{"formula": "K2AgSbBr6", "sg": "Fm-3m", "case": "at 1 GPa", "xc": "r2SCAN meta-GGA", "calculated band gap [eV]": 0.96}
{"formula": "KFeSiO4", "sg": "Pna21", "xc": "PBE+U", "a [angstrom]": 8.694, "unit-cell edge length b [angstrom]": 9.422, "unit-cell edge length c [angstrom]": 5.491, "expt.": "a = 8.58 Å (powder X-ray diffraction, on the paper's own axes)"}
{"formula": "ordered Cd0.5Zn0.5Te", "sg": "P3m1", "xc": "DFT-LDA", "calculated E_g^dir [eV]": 0.748}
{"formula": "PbGeCO", "sg": "P3m1", "xc": "optB88-vdW", "E_form [eV/atom]": -0.06}
{"formula": "LiTaO3", "sg": "R-3c", "case": "at 4 GPa", "xc": "HSE03", "calculated band gap [eV]": 4.55, "expt.": "LiTaO3 (R3c) at ambient pressure: band gap = 4.8 eV"}
{"formula": "cubic BaZrO3", "sg": "Pm-3m", "case": "-2.25% biaxial strain in the (001) plane", "xc": "DFT (PBE)", "remark": "doubtful", "ε_s": 117.4, "expt.": "unstrained BaZrO3 (Pm-3m): static permittivity = 43 (ceramic, at 1 MHz)"}
{"formula": "ordered Si2.5Ge0.5N4", "sg": "Pm", "case": "-2.4% uniaxial strain along [010]", "xc": "DFT-LDA", "calculated band gap [eV]": 3.95}
{"formula": "Na2ZnSi2O6", "sg": "Fdd2", "case": "+0.75% uniaxial strain along [010]", "xc": "DFT (PBE)", "longest Zn bond length in the first coordination shell [angstrom]": 1.988, "average strain perpendicular to the loading direction [%]": -0.260}